Computed values

1. Si, sheet, two layers, parallel, Si over a hollow: LDA vacuum work function 5.1 eV
2. PtS2, two-dimensional (2D) nanosheet, two layers, parallel, S over a deeper S: HSE06@PBE calculated smallest direct gap 1.889 eV
3. NbMoSe4 (P-6m2): LDA (remark: doubtful) density of states N(E) averaged over approximately E_F ± 0.4 eV 0.391 states/eV per atom
4. A-type Y2O3 (P-3m1): HSE06@PBE calculated bandgap 6.0 eV; vs experimental value: Y2O3 (cubic, Ia-3): band gap = 5.6 eV
5. SnGeSeS (Pm): r2SCAN+rVV10 calculated bandgap 0.9 eV
6. fluorite-type SrCl2: GGA-PBE longitudinal acoustic velocity (polycrystalline average) 4.159 km s⁻¹, isotropic aggregate V_S 2.102 km s⁻¹, Debye temperature (elastic) 228.5 K; vs experimental value: longitudinal speed of sound = 4.122 km/s (fluorite), transverse speed of sound = 2.173 km/s (fluorite, 298 K, isotropic Hill average from single-crystal constants, Brillouin scattering elastic constants), Debye temperature = 236.7 K (fluorite, 298 K, from elastic constants, from Hill average velocities, Brillouin scattering elastic constants)
7. CdI2, two-dimensional (2D) nanosheet, two layers, turned 180°, I over a deeper I: revPBE+D3(BJ)+SOC electron affinity (EA) 3.8 eV
8. TiPtSiGe (P21), 2 + 2 superlattice: optB88-vdW formation energy per atom -0.5 eV atom⁻¹
9. YSc2N3 (P-3m1): GGA-PBEsol volume per atom 12 A^3/atom
10. MoSSe, sheet, two layers, parallel, Se over a hollow: HSE (remark: doubtful) electron affinity (EA) 4.8 eV
11. GeBi2Te4, sheet, two layers, parallel, Te over a deeper Te: HSE06@PBE calculated smallest direct gap 0.960 eV
12. CuCoNiGe2 (Pm), 2 + 2 superlattice: SevenNet-l3i5 (machine-learned potential) bulk modulus B 152 GPa
13. Mn2RhCo (Fm-3m): GGA-PBEsol net magnetization 2.0 μ_B/atom
14. rocksalt AlP (Fm-3m): LDA formation energy per atom -0.4 eV atom⁻¹; vs experimental value: AlP (zinc blende, F-43m): formation enthalpy = -167 kJ/mol (298 K)
15. fcc Ru: PET-OMAD-S (machine-learned potential) volume per atom 13 A^3/atom; vs experimental value: Ru (P63/mmc): volume = 13.57 Å³/atom (diffraction)
16. In2AlGaSb4 (Pm), 1 + 1 superlattice: SCAN calculated bandgap 0.0 eV